{"compound": "MnPd4", "space_group": "I4/m", "system": "(001) surface, 5.9 Å film", "method": "HSE06 hybrid DFT", "remark": "not the ground state", "theoretical band gap [eV]": 0.00}
{"compound": "NbWAl6 (010)", "space_group": "C2/m, monoclinic", "system": "slab thickness = 9.7 Å", "method": "DFT (PBEsol)", "theoretical band gap [eV]": 0.00}
{"compound": "RhPd4Ni4 (110)", "space_group": "I4/mmm, tetragonal", "system": "slab thickness = 5.6 Å", "method": "DFT (PBEsol)", "theoretical band gap [eV]": 0.00}
{"compound": "CaGe2As2", "space_group": "R-3m, rhombohedral", "system": "ultrathin sheet, 1-layer", "method": "HSE06 hybrid DFT", "theoretical band gap [eV]": 1.29}
{"compound": "BaCa3Pd", "system": "(10-10)-cut slab, about 14 Å thick, orientation given in the ordered crystal's axes, with lanthanum in place of the outermost barium", "method": "HSE06 hybrid DFT", "theoretical band gap [eV]": 0.00}
{"compound": "cubic CaF2 (311)", "system": "slab thickness = 6.5 Å", "measured": "bulk CaF2 (Fm-3m): optical gap 11.2 eV (VUV reflectance)", "method": "HISS", "theoretical band gap [eV]": 9.11}
{"compound": "TiV2C2 (010)", "space_group": "Immm, orthorhombic", "system": "slab thickness = 4.0 Å", "method": "HISS", "theoretical band gap [eV]": 0.00}
{"compound": "CaCuP2", "system": "(100)-cut slab, about 10 Å thick, orientation given in the ordered crystal's axes, with strontium in place of the outermost calcium", "method": "HSEsol", "theoretical band gap [eV]": 0.00}
{"compound": "CoCu3In6 (11-20)", "space_group": "P3m1, trigonal", "system": "slab thickness = 4.5 Å", "method": "r2SCAN meta-GGA", "theoretical band gap [eV]": 0.00}
{"compound": "TaW3N4", "space_group": "P-6m2", "system": "(11-20) surface, 4.3 Å film", "method": "HSE06 hybrid DFT", "theoretical band gap [eV]": 0.00}
{"compound": "Mg4NbRh5 (101)", "space_group": "P4/mmm, tetragonal", "system": "slab thickness = 12.2 Å", "method": "HSE06 hybrid DFT", "theoretical band gap [eV]": 0.00}
{"compound": "Pd3NiSe8", "space_group": "C2/m", "method": "HSE06+D3(BJ)", "theoretical band gap [eV]": 0.00}